Simulation summary

When Lu2Ni8ZnAu (P-4m2, no. 115) is calculated with N12, the volume per atom is 13.2 Å^3/atom. We ran PBEsol on Y2Ni2O7 (Fd-3m, no. 227) and found that its volume per atom is 10.6 Å^3/atom. We ran r2SCAN on B2Al2NP3 (P3m1) (+0.5% uniaxial strain along [11-20]) and found that its volume per atom is 13.5 Å^3/atom. We ran PET-OMat-S (machine-learned potential) on CdCN2 (cadmium carbodiimide) (R-3m, no. 166) ((0001)-plane biaxial strain: -1.6%) and found that its volume per atom is 13.4 Å^3/atom. Measurements on unstrained CdCN2 (R-3m) find a volume of 13.10 Å³/atom (diffraction). When CdGa2SnAs4 (I-42m, no. 121) is calculated with PBEsol, the volume per atom is 25.4 Å^3/atom. We ran rVV10 on C14N2H6SeS (P1, no. 1) (at 6 GPa) (remark: doubtful: the cell isn't fully relaxed) and found that its volume per atom is 9.2 Å^3/atom. When CdSiO3 (cadmium metasilicate) (Pmma, no. 51) is calculated with r²SCAN+rVV10, the volume per atom is 12.3 Å^3/atom. When CdSiO3 (P21/c) is measured, the volume is 12.62 Å³/atom (293 K, diffraction). We ran HSE06 on ZrPdAuIn (F-43m) and found that its volume per atom is 18.5 Å^3/atom.